Crystal, Space group, Case, Method, Remark, Result, experiment
rock-salt CaO, Fm-3m, "+1.6% biaxial strain in the (111) plane, other dimensions held", SevenNet-l3i5 (machine-learned potential), -, elastic strain energy 5.539 meV per atom; avg. in-plane stress (+ = tension) 3.787 GPa, -
cubic Ca6TiO8, "Fm-3m, #225", -, DFT (LDA), doubtful: it includes the strain energy of another functional's geometry, formation enthalpy -3.37 eV/atom, -
polar orthorhombic zirconia, -, -, DFT-r2SCAN, -, one-third of the trace of the high-frequency dielectric tensor 5.038; mean long-wavelength refractive index 2.245, "ZrO2 (phase not stated): electronic permittivity = 4.8 (from refractive index squared), refractive index = 2.2 (average index)"
tetragonal BaSrGa2Si2, "P4mm, #99", -, DFT-HSE06, -, DOS within ~0.2 eV of EF 0.315 states/eV per atom, -
tetragonal Ta4Nb7Mo, "I4/mmm, #139", -, WC+SOC, -, DOS within ~0.4 eV of EF 1.256 states/eV per atom, -
tetragonal Sc6AlSn, "P4/mmm, #123", -, PET-OMAD-S (machine-learned potential), without LO-TO splitting, top zone-centre optical mode 250 cm^-1, -
tetragonal lithium oxide (Li2O), "P4_2/mnm, #136", "+3% biaxial strain in the (001) plane, other dimensions held", DFT-r2SCAN, -, elastic strain energy 7.178 meV per atom; avg. in-plane stress (+ = tension) 4.527 GPa, -
orthorhombic BaSi6N8O, "Imm2, #44", -1.2% biaxial strain in the (001) plane, DFT-r2SCAN, -, minimum optical phonon frequency ω_min at the Γ point (imaginary modes negative) 78.28 cm^-1; one-third of the trace of the high-frequency dielectric tensor 3.972; mean long-wavelength refractive index 1.993, -
orthorhombic cesium tantalate (CsTaO3), "Cmmm, #65", -, DFT-r2SCAN, -, mean atomic volume 14.9 A^3/atom, -
monoclinic MgZnGe2As4, "Pc, #7", -, DFT-r2SCAN, without LO-TO splitting, top zone-centre optical mode 307 cm^-1, -
monoclinic Pb2Sn2Se3Te, "Cm, #8", -, DFT-HSE06, -, crystal density 7.066 g/cm^3; average nearest-neighbor distance ⟨dNN⟩ 2.936 Å; cell parameter a 14.52 Å; b-axis lattice constant 4.365 Å; unit-cell parameter c 7.659 Å; cell angle beta (conventional cell) 100.2 deg, -
tetragonal Ta4Cr, "I4/m, #87", -, DFT-r2SCAN, -, mean atomic volume 16.8 A^3/atom, -
rhombohedral Na2Li2BaP2, "R-3m, #166", -, DFT-PBEsol, -, Voigt–Reuss–Hill shear modulus 26.96 GPa; isotropic Young's modulus in the Voigt–Reuss–Hill (VRH) scheme 64.69 GPa; C11 79.25 GPa; C12 17.97 GPa; C13 17.49 GPa, -
cubic ZrRhAs, "F-43m, #216", -, PBEsol+DMFT, -, computed bandgap energy 1.22 eV, -
orthorhombic Ba2CuNiGe6, "Amm2, #38", -, r²SCAN+SOC, -, DOS within ~0.2 eV of EF 0.329 states/eV per atom, -
MgGa2SnN4, I-42m, -, GW (G0W0@r²SCAN), -, computed bandgap energy 2.51 eV, -
rhombohedral LiNbSe3, "R3c, #161", -, DFT-HSE06, -, computed bandgap energy 1.21 eV, -
Pb2CrSbO6, C2/m, -, HISS, -, magnetic moment per atom 0.30 μB per atom, -
cubic MgHg3S4, "P-43m, #215", -, DFT-r2SCAN, -, average electron effective mass 0.10 m0, -
LuSc3C2Cl4, Pm, -, MS-PBEl, doubtful: it includes the strain energy of another functional's geometry, enthalpy of mixing ΔH_mix from the R-3m end members Lu2CCl2 and Sc2CCl2 3.951 meV per atom, -
orthorhombic Ca2NiPtGa, "Imm2, #44", at 1.5 GPa, DFT-r2SCAN, without LO-TO splitting, top zone-centre optical mode 238 cm^-1, -
monoclinic GaAl3N4, "C2/m, #12", -, DFT-HSE06, -, computed bandgap energy 4.72 eV, "Al0.75Ga0.25N (alloy, wurtzite, P63mc): band gap = 5.25 eV (film, 300 K, deep-UV photoluminescence)"
tetragonal Rb2CaCl2I2, "I4/mmm, #139", -1% biaxial strain in the (001) plane, DFT-HSE06, -, "computed direct gap Eg,dir 5.230 eV", -
In4Al3N6As, R3m, -, PET-OMAD-S (machine-learned potential), -, C44 40.62 GPa; Poisson's ratio (Hill) 0.338; empirically estimated Vickers hardness 7.039 GPa; longitudinal acoustic velocity (polycrystalline average) 5.834 km s⁻¹; polycrystalline transverse sound velocity 2.888 km s⁻¹; Debye temperature (elastic) 392.7 K, -
In4Ga3AlP8, P-4m2, -, DFT-PBEsol, doubtful, "one-third of the trace of the high-frequency dielectric tensor 10.73; Tr(κL)/3 at 300 K 35.15 W/(m K); 300 K lattice thermal conductivity (LTC) transverse to the c axis 40.55 W/(m K); c-axis lattice thermal conductivity at 300 K 24.36 W/(m K); κl,avg (300 K, no isotope scattering) 35.81 W/(m K); mean long-wavelength refractive index 3.276", -
ErMnFe4, F-43m, -, PBEsol+DMFT, -, largest screened d-shell local moment in the paramagnetic phase 3.571 μB; instantaneous d-shell moment (maximum over sites) 3.725 μB, -
ScTi2B6, P6/mmm, -, r²SCAN-L, -, DOS within ~0.2 eV of EF 0.194 states/eV per atom, -
hexagonal Zr2N2Se, "P6_3/mmc, #194", -1% biaxial strain in the (0001) plane, DFT-r2SCAN, without LO-TO splitting, top zone-centre optical mode 638 cm^-1, -
monoclinic silicon arsenide, -, -, rVV10, without LO-TO splitting, top zone-centre optical mode 490 cm^-1, -
tetragonal thorium nitride bromide (ThNBr), "P4/nmm, #129", "-1.5% biaxial strain in the (001) plane, other dimensions held", DFT (LDA), doubtful: it relaxed to a cell whose proportions differ from the given one's by over 8%, minimum optical phonon frequency ω_min at the Γ point (imaginary modes negative) 94.78 cm^-1, -
metacinnabar (mercury sulfide), -, +3% biaxial strain in the (001) plane, WC, -, mean atomic volume 25.2 A^3/atom, unstrained HgS (F-43m): volume = 25.05 Å³/atom (diffraction)
LaLuS2, R3m, -, DFT-r2SCAN, -, DOS within ~0.2 eV of EF 0.269 states/eV per atom; isotropically averaged Drude plasma energy 2.329 eV; unscreened plasma energy in the basal plane 2.570 eV; ωp ∥ c 1.750 eV; direction-averaged ρλ 42.00 10⁻¹⁶ Ω m²; (ρλ)_ab 35.97 10⁻¹⁶ Ω m², -